Relaxed structures from a DFT study of interstitial O in AlN (P63mc)

They can include metastable forms and reference structures, such as a clean host or a free molecule. Learned potentials proposed many of the starting structures, and made any amorphous part.

A periodic cell (Al32N32O, charge -1, net moment 1 μB), relaxed in DD-RSH-CAM with forces of up to 0.11 eV/Å left:
65
Lattice="7.7677 2.6908 -4.9791 -1.5535 8.0724 -4.9791 7.7677 2.6908 4.9791" pbc="T T T"
N 7.739 9.88 -8.082
Al 3.224 8.994 -7.472
Al 6.151 8.985 -7.474
N 4.686 10.164 -7.155
N 10.81 11.674 -5.733
N 4.692 6.28 -5.568
N 7.814 6.271 -5.553
N 9.364 8.995 -5.577
N 3.071 8.936 -5.508
N 6.301 8.931 -5.509
Al 12.453 12.465 -5.306
Al 4.684 9.903 -5.135
Al 4.693 4.49 -4.986
Al 7.789 4.481 -4.986
Al 3.122 7.167 -4.989
Al 6.253 7.163 -4.984
Al 9.349 7.203 -4.983
Al 7.809 9.882 -4.998
Al 10.909 9.948 -4.953
O 12.468 11.643 -3.784
N 1.592 4.497 -3.069
N 7.786 4.55 -3.084
N 10.843 4.523 -3.109
N 4.678 4.557 -3.081
N 3.102 7.176 -3.107
N 6.232 7.17 -3.098
N 9.338 7.203 -3.083
N 4.678 9.887 -3.124
N 7.83 9.902 -3.117
N 12.428 7.194 -3.047
N 10.866 9.843 -3.041
N 14.055 9.822 -3.037
Al 3.085 8.985 -2.618
Al 6.27 8.987 -2.621
Al 0.054 3.592 -2.46
Al 3.161 3.609 -2.494
Al 9.31 3.606 -2.498
Al 1.555 6.298 -2.494
Al 4.657 6.344 -2.483
Al 7.796 6.332 -2.478
Al 10.879 6.298 -2.485
Al 9.34 8.982 -2.478
Al 12.454 8.985 -2.483
Al 6.233 3.85 -2.351
N 6.324 8.976 -0.76
N 1.578 0.912 -0.602
N 3.145 3.617 -0.593
N 9.322 3.616 -0.599
N 4.671 6.34 -0.581
N 7.793 6.326 -0.578
N 10.891 6.301 -0.586
N 14.007 6.253 -0.603
N 9.341 8.969 -0.584
N 6.234 3.763 -0.444
Al 3.117 1.813 -0.012
Al 10.899 4.501 -0.038
Al 4.653 4.563 0.05
Al 9.342 7.198 0.014
Al 6.218 7.251 0.031
Al 7.787 9.877 -0.037
Al 7.816 4.556 0.052
N 7.841 4.501 1.933
N 10.958 4.505 1.874
Al 6.248 3.609 2.428
Al 9.395 3.599 2.481
